Simulation summary

* Ti3SiC2 (P63/mmc): rev-vdW-DF2 speed of sound for longitudinal waves 9.16 km s⁻¹, transverse acoustic velocity 5.62 km s⁻¹, Debye temperature TD 807 K [expt.: longitudinal speed of sound 9000 m/s, transverse speed of sound 5570 m/s (312 MAX phase), Debye temperature 608 K (312 MAX phase, diffraction)]
* rock-salt EuS (Fm-3m): rVV10 speed of sound for longitudinal waves 4.28 km s⁻¹, transverse acoustic velocity 2.58 km s⁻¹, Debye temperature TD 285 K [expt.: Debye temperature 280 K (cubic)]
* B2 ZnCu: rVV10 speed of sound for longitudinal waves 4.38 km s⁻¹, transverse acoustic velocity 1.97 km s⁻¹, Debye temperature TD 247 K [expt.: Debye temperature 252 K (β' (CsCl type), from Mössbauer second-order Doppler shift, about 49 at.% Zn, 67Zn Mössbauer second-order Doppler)]
* ε-FeSi (P2_13): rVV10 speed of sound for longitudinal waves 7.98 km s⁻¹, transverse acoustic velocity 4.73 km s⁻¹, Debye temperature TD 698 K [expt.: Debye temperature 680 K (B20, from elastic constants)]
* Fe14Y2B (P4_2/mnm): r2SCAN speed of sound for longitudinal waves 6.02 km s⁻¹, transverse acoustic velocity 3.36 km s⁻¹, Debye temperature TD 468 K [expt.: Debye temperature 429 K (298 K)]
* BiCuOSe (P4/nmm): revPBE+D3 speed of sound for longitudinal waves 3.95 km s⁻¹, transverse acoustic velocity 2.07 km s⁻¹, Debye temperature TD 268 K [expt.: longitudinal speed of sound 3.29 km/s (polycrystal, 295 K, ultrasonic pulse-echo), transverse speed of sound 1.9 km/s (polycrystal, 295 K, ultrasonic pulse-echo), Debye temperature 243 K (from elastic constants)]
* hcp Tc (P6_3/mmc): r2SCAN speed of sound for longitudinal waves 6.57 km s⁻¹, transverse acoustic velocity 3.39 km s⁻¹, Debye temperature TD 464 K [expt.: longitudinal speed of sound 6220 m/s (hcp, polycrystal, 298 K), transverse speed of sound 3270 m/s (hcp, polycrystal, 298 K), Debye temperature 422 K (298 K)]
* Cu3Au-type Rh3Hf: BEEF-vdW speed of sound for longitudinal waves 5.25 km s⁻¹, transverse acoustic velocity 2.93 km s⁻¹, Debye temperature TD 386 K [expt.: Debye temperature 400 K (calorimetric, annealed 3 h at 1700 C)]
* marshite (CuI): vdW-DF-cx speed of sound for longitudinal waves 3.33 km s⁻¹, transverse acoustic velocity 1.57 km s⁻¹, Debye temperature TD 174 K [expt.: longitudinal speed of sound 2.797 km/s (zincblende, single crystal, 300 K, Hill average of single-crystal constants, ultrasonic pulse), Debye temperature 181 K (zincblende)]
* halite (NaCl): LAK speed of sound for longitudinal waves 5.02 km s⁻¹, transverse acoustic velocity 2.88 km s⁻¹, Debye temperature TD 339 K [expt.: longitudinal speed of sound 4.63 km/s (298 K), transverse speed of sound 2.5 km/s (halite), Debye temperature 281 K (rock salt)]
* ThCr2Si2-type Pd2LaAs2: r2SCAN speed of sound for longitudinal waves 4.43 km s⁻¹, transverse acoustic velocity 2.19 km s⁻¹, Debye temperature TD 270 K [expt.: Debye temperature 261 K (calorimetric, low-temperature specific heat)]
* rock-salt AgCl (Fm-3m): vdW-DF3-opt2 speed of sound for longitudinal waves 3.33 km s⁻¹, transverse acoustic velocity 1.19 km s⁻¹, Debye temperature TD 141 K [expt.: longitudinal speed of sound 3.114 km/s (rock salt, 295 K, Hill average of single-crystal elastic constants, ultrasonic pulse), transverse speed of sound 1.206 km/s (rock salt, 300 K, Hill average of single-crystal constants, ultrasonic pulse), Debye temperature 183 K]
* CdO (Fm-3m): BLYP speed of sound for longitudinal waves 4.73 km s⁻¹, transverse acoustic velocity 2.33 km s⁻¹, Debye temperature TD 322 K [expt.: Debye temperature 255 K (NaCl structure, diffraction, divalent-ion scattering factors, X-ray Debye-Waller factors)]
* face-centered cubic Pt: PBE speed of sound for longitudinal waves 3.91 km s⁻¹, transverse acoustic velocity 1.58 km s⁻¹, Debye temperature TD 212 K [expt.: longitudinal speed of sound 3.96 km/s (polycrystal, 293 K), transverse speed of sound 1690 m/s, or 1.69 km/s (fcc), Debye temperature 240 K (fcc)]
* Al2Ca3Si3O12 (Ia-3d): optB86b-vdW speed of sound for longitudinal waves 9.15 km s⁻¹, transverse acoustic velocity 5.35 km s⁻¹, Debye temperature TD 807 K [expt.: longitudinal speed of sound 9.29 km/s (grossular garnet, 300 K, isotropic average from elastic moduli), transverse speed of sound 5.453 km/s (grossular garnet, 300 K, isotropic average from elastic moduli), Debye temperature 824 K (grossular garnet, 300 K)]
* chalcopyrite SnCdAs2: r2SCAN speed of sound for longitudinal waves 4.01 km s⁻¹